GaInN2 [P4/nmm] was studied in r2SCAN, where its computed VBM–CBM gap equals 0.8 eV. Experiment gives In0.5Ga0.5N (alloy, wurtzite, P63mc) a band gap of 1.75 eV (film, 295 K, optical absorption).

Within HSE06+D3(BJ), tetragonal perovskite TaSrNO$_{2}$ (+4.5% biaxial strain in the (100) plane, other dimensions held) is found to have a computed VBM–CBM gap of 1.9 eV. Measurements on unstrained TaSrNO2 (perovskite, I4/mcm) find an optical gap of 2.1 eV (powder, 298 K, diffuse reflectance onset).